Calculated properties

1. rock-salt lead(II) telluride: WC cell volume per atom 33.7 A^3/atom [measured: volume = 33.61 Å³/atom (298 K, diffraction)]
2. Li₅Nb₄O₈ in F4̄3m: SevenNet-l3i5 (machine-learned potential) (remark: doubtful: the cells may differ in a second way, such as a distortion that only some of them made, so their differences needn't come from the stated change) cell volume per atom 9.9 A^3/atom
3. SnGe in P2: DFT-PBE cell volume per atom 23.8 A^3/atom
4. CrMoO₆ in P2₁/m, (001)-plane biaxial strain: -2.25%: rev-vdW-DF2 cell volume per atom 12.2 A^3/atom
5. 10H-silicon carbide in P3m1, at 5 GPa: DFT-PBE cell volume per atom 10.3 A^3/atom [measured: SiC (P3m1) at ambient pressure: volume = 10.34 Å³/atom (diffraction)]
6. Pb₂CGe in R3m: RPBE+D3 cell volume per atom 26.6 A^3/atom
7. Si₂Bi₂O in I4/mmm, at 1 GPa: DFT-PBE cell volume per atom 29.9 A^3/atom
8. Ti2SiGe3 in C222: MACE-MPA-0 (machine-learned potential) cell volume per atom 15.6 A^3/atom
9. SnGeSiN4 in Pm, -1.5% biaxial strain in the (100) plane: SevenNet-l3i5 (machine-learned potential) cell volume per atom 13.0 A^3/atom
10. LaB₆ (lanthanum hexaboride) in Pm3̄m: DFT-PBEsol cell volume per atom 10.2 A^3/atom [measured: volume = 10.26 Å³/atom (diffraction)]
11. LaMnO3 in Pm-3m: DFT-PBE cell volume per atom 11.9 A^3/atom [measured: LaMnO3 (Pnma): volume = 12.24 Å³/atom (298 K, diffraction)]
12. Rh₃Si₂ in P3̄m1, (0001)-plane biaxial strain: +1%: DFT-PBEsol cell volume per atom 13.8 A^3/atom
13. EuRu₆Ga₃Ge in P6̄m2: PBE+U cell volume per atom 16.3 A^3/atom
14. ω-molybdenum: PET-OMat-S (machine-learned potential) cell volume per atom 16.0 A^3/atom [measured: Mo (Im-3m): volume = 15.59 Å³/atom (diffraction)]
15. MnN (manganese mononitride) in I4/mmm: PET-OMat-S (machine-learned potential) cell volume per atom 8.4 A^3/atom
16. L12 PtAu₃, under uniaxial strain of +0.5% in the [111] direction: MACE-MPA-0 (machine-learned potential) cell volume per atom 17.4 A^3/atom
17. CsCl-type RuSi in Pm-3m, at 6 GPa: DFT-PBE cell volume per atom 12.4 A^3/atom
18. HgSnN₂ in R3m, under uniaxial strain of +1.2% in the [112̄0] direction: DFT-PBEsol cell volume per atom 16.3 A^3/atom
19. GeSiO4 in Cmmm, at 6 GPa: SevenNet-0 (machine-learned potential) cell volume per atom 8.7 A^3/atom
20. Sc₂O₃ (scandia) in R3̄c, under uniaxial strain of -1% in the [11̄00] direction: rev-vdW-DF2 cell volume per atom 11.7 A^3/atom [measured: unstrained Sc2O3 (Ia-3): volume = 11.92 Å³/atom (diffraction)]
21. L10 PtPd in P4/mmm, (001)-plane biaxial strain: +0.75%: PET-OMat-S (machine-learned potential) cell volume per atom 15.4 A^3/atom
22. CsTlSnF6 in P3m1: SevenNet-0 (machine-learned potential) cell volume per atom 20.9 A^3/atom
23. cuprous bromide-IV: PBE+D3(BJ) cell volume per atom 21.0 A^3/atom [measured: CuBr (F-43m): volume = 23.03 Å³/atom (diffraction)]
24. Mg₃Zn₅O₈ in P3m1: MACE-MPA-0+D3(BJ) (machine-learned potential) cell volume per atom 12.0 A^3/atom